{"compound": "tetragonal CeRu2P2", "space_group": "#139", "measured": "a = 4.042, c = 10.134 Å", "method": "r2SCAN", "cell length a [Å]": 4.055, "lattice parameter c [Å]": 9.741}
{"compound": "fcc cobalt", "system": "W_Co center, 1 in 27", "method": "vdW-DF-cx", "mean density of states in a window of roughly ±0.4 eV centred on E_F [states/eV per atom]": 1.246, "spin polarization around the Fermi energy [%]": -58.80, "largest on-site spin moment [μB]": 1.668}
{"compound": "tetragonal Ti3O4", "space_group": "#139", "system": "N_O center (4-fold site), 1 in 20", "method": "HSE06", "energy of substitution [eV]": 2.05}
{"compound": "hexagonal MgLaPd (10-10)", "space_group": "#189", "system": "6.6 Å film", "method": "r2SCAN", "specific surface energy [J/m^2]": 1.04}
{"compound": "monoclinic Ca3Pt4Si2", "space_group": "#12", "method": "TM", "mean density of states in a window of roughly ±0.4 eV centred on E_F [states/eV per atom]": 0.480}
{"compound": "trigonal IrRhPd (10-10)", "space_group": "#164", "system": "4.7 Å film", "method": "HSE06", "work function [eV]": 5.12}
{"compound": "cubic CuH3NCl", "space_group": "#199", "system": "Br_Cl center, 1 in 8", "method": "MACE-MPA-0 (machine-learned potential)", "energy of substitution [eV]": 0.38}
{"compound": "monoclinic Ti6Mo2SiC3", "space_group": "#5", "system": "neutral V_Mo center, 24-atom cell, from the pure elements", "method": "r2SCAN", "defect formation enthalpy ΔH_f [eV]": 0.46}
{"compound": "rhombohedral Ti2Au2C (10-11)", "space_group": "#166", "system": "10.5 Å film", "method": "PBEsol", "work function [eV]": 3.84}
{"compound": "monoclinic Sc4PSe2S", "space_group": "#10", "system": "neutral V_Sc center (next to 2 P, 1 S and 3 Se), 32-atom cell", "method": "r2SCAN", "mean outward relaxation of the nearest neighbours around the defect [Å]": 0.006, "largest displacement of a host atom [Å]": 0.059}
{"compound": "orthorhombic MnFe2Co3 (010)", "space_group": "#65", "system": "4.0 Å film", "method": "SOGGA", "work function [eV]": 4.90}
{"compound": "tetragonal Cu2ZnGeTe4", "space_group": "#121", "system": "Mn_Ge center, 1 in 4", "method": "HSE06", "energy of substitution [eV]": -0.01}